First-principles data

Ba3P (C2/m) by r2SCAN+rVV10 (remark: the magnetic order is undecided) → largest site-resolved magnetic moment 0.06 μ_B, μ_0M 0.06 T, absolute value of the spin polarization at E_F 14 %
BeMg4B7 (P-6m2) by r2SCAN → bulk elastic modulus 135 GPa
Na2O2 (P63/mmc) by the Bethe-Salpeter equation for an X-ray absorption spectrum (on r2SCAN's bands) → X-ray absorption cross section at the first maximum of the oxygen K edge from the Bethe–Salpeter equation 5.44 Mb
chalcopyrite CuBSe2, carriers: holes by full matrix elements in PBEsol, on HSE06's bands → hole mobility μ_h (full matrix elements) 790 cm²/(V s)
trifluorosulfonium tetrafluoroborate ((SF3)(BF4)) (Cmc21) by r2SCAN+rVV10 → heat of formation -2.37 eV atom⁻¹; vs measured: (SF3)(BF4) (phase not stated): formation enthalpy = -2025 kJ/mol (298 K)
AlGa2Mg6LiTe9 (Cm) by r2SCAN+rVV10 → elastic shear modulus 14 GPa, Young modulus 37 GPa
carbon (C) (Immm) by strained cells' levels (r2SCAN, without spin-orbit coupling) → electron DP constant 1.8 eV
ordered WTe0.5Se0.5S (Cm) by r2SCAN+rVV10 → average volume per atom 20.8 Å³ per atom
ScInB2O6 (R-3) by r2SCAN → computed bandgap energy 4.83 eV
zinc-blende scandium phosphide by HSEsol → heat of formation -1.10 eV atom⁻¹; vs measured: ScP (Fm-3m): formation enthalpy = -343 kJ/mol (298 K, Knudsen effusion at 1767-2209 K)
Mg2HgZnSe4 (I-42m) by r2SCAN+rVV10 → elastic shear modulus 18 GPa, Young modulus 49 GPa
Bi7Pt10O24 (P1) by r2SCAN → mass per unit volume 11.72 g cm⁻³, energy relative to the most stable decomposition products 45 meV per atom, cohesive energy 4.31 eV atom⁻¹, DOS(E_F) 0.38 per eV per atom
Cu4YAgO8 (I-4), temperature: 300 by Boltzmann equation in PET-MAD, on a structure that the potential relaxed and DFT didn't → off-diagonal share of the lattice thermal conductivity at 300 K in an MLIP-based BTE calculation 8.38 %, MLIP-BTE ratio of four-phonon to total scattering for heat-conducting modes at T = 300 K 12.2 %, κ-weighted median phonon MFP (MLIP, BTE, 300 K) 37.5 nm, phonon thermal conductivity along a at 300 K from the BTE with MLIP force constants 3.72 W/(m·K), κ_lat along the b axis at 300 K from the phonon Boltzmann equation with a machine-learned potential 3.72 W/(m·K), lattice thermal conductivity κ_L in the c direction at 300 K from the phonon BTE with a machine learning interatomic potential 4.94 W/(m·K)
PbMg4GeV2O12 (I212121) by r2SCAN → elastic shear modulus 59 GPa, Young modulus 152 GPa
BiZnAs (P41212) by r2SCAN → heat of formation -0.05 eV atom⁻¹
AlAuMg (P4/nmm) by r2SCAN → heat of formation -0.44 eV atom⁻¹